{"compound": "lanthanum yttrium oxide", "space_group": "#8", "method": "HSE06", "calculated electronic band gap [eV]": 4.90}
{"compound": "Ti₂ScLiO₆", "space_group": "#26", "method": "r2SCAN", "calculated electronic band gap [eV]": 3.67}
{"compound": "Ra₃SiO₅", "space_group": "#215", "method": "r2SCAN", "average volume per atom [Å^3/atom]": 19.8}
{"compound": "Be₃Ni₅", "space_group": "#123", "method": "r2SCAN", "magnetization M [μB/atom]": 0.06}
{"compound": "TcNbO₄", "space_group": "#4", "method": "r2SCAN", "largest site-resolved magnetic moment [μB]": 1.08, "saturation magnetization [T]": 0.00, "ferromagnetic stabilization energy relative to the lowest competing magnetic order [meV per magnetic atom]": -169}
{"compound": "PtMnF₈", "space_group": "#5", "method": "r2SCAN+U", "heat of formation [eV/atom]": -1.95}
{"compound": "Zr₂Br₃Cl₃", "space_group": "#189", "method": "r2SCAN+rVV10", "average volume per atom [Å^3/atom]": 28.9}
{"compound": "V₂LiCl₆", "space_group": "#163", "method": "r2SCAN", "largest site-resolved magnetic moment [μB]": 2.33, "saturation magnetization [T]": 0.33, "absolute spin polarisation at the Fermi level [%]": 100, "ferromagnetic stabilization energy relative to the lowest competing magnetic order [meV per magnetic atom]": 11}
{"compound": "ThRu2P2", "space_group": "Pnma", "method": "r2SCAN", "D_calc [g/cm3]": 10.03, "energy relative to competing phases [meV/atom]": -32, "cohesive energy E_c [eV/atom]": 6.20}
{"compound": "GdTaC2", "space_group": "R-3m", "method": "r2SCAN", "heat of formation [eV/atom]": -0.54}
{"compound": "HeAlF3", "space_group": "P-62m", "method": "HSE06", "calculated electronic band gap [eV]": 10.87}
{"compound": "Ba(OH)Br·2H₂O", "space_group": "#129", "method": "r2SCAN+rVV10", "average volume per atom [Å^3/atom]": 12.0, "experiment": "volume 12.17 Å³/atom (diffraction)"}
{"compound": "Be₂TaC₂", "space_group": "#164", "method": "r2SCAN", "K_0 [GPa]": 263}
{"compound": "Cu₂BiNaO₄", "space_group": "#63", "method": "r2SCAN", "largest site-resolved magnetic moment [μB]": 0.50, "saturation magnetization [T]": 0.00, "ferromagnetic stabilization energy relative to the lowest competing magnetic order [meV per magnetic atom]": -85}
{"compound": "iron(II) sulfide", "space_group": "#150", "method": "r2SCAN", "calculated electronic band gap [eV]": 0.85, "experiment": "FeS (hexagonal troilite, P-62c): band gap 0.04 eV"}
{"compound": "cesium hexafluoroaurate", "space_group": "#148", "method": "HSE06", "calculated electronic band gap [eV]": 4.56}
{"compound": "tantalum oxytrifluoride", "space_group": "#63", "method": "r2SCAN+rVV10", "D_calc [g/cm3]": 6.60, "energy relative to competing phases [meV/atom]": -46, "cohesive energy E_c [eV/atom]": 6.21}
{"compound": "Cr₂CoO₅", "space_group": "#15", "method": "PBE", "magnetization M [μB/atom]": 0.62}
{"compound": "SnSr₂Te₃", "space_group": "#164", "method": "HSE06", "calculated electronic band gap [eV]": 1.86}
{"compound": "Al₅W₆Ta₄", "space_group": "#65", "method": "PBE", "average volume per atom [Å^3/atom]": 16.1}
{"compound": "ScLiSe₂", "space_group": "#166", "method": "PBE", "magnetization M [μB/atom]": 0.00}
{"compound": "AlB2-type niobium diboride", "space_group": "#191", "system": "without spin polarization", "method": "r2SCAN", "G [GPa]": 210, "Young's modulus [GPa]": 510, "experiment": "NbB2 (P6/mmm): Young's modulus 637.43 GPa (293 K)"}
{"compound": "CaLiC₂N", "space_group": "#62", "method": "r2SCAN+rVV10", "magnetization M [μB/atom]": 0.00}
{"compound": "TaZrYO₆", "space_group": "#15", "method": "r2SCAN", "K_0 [GPa]": 130}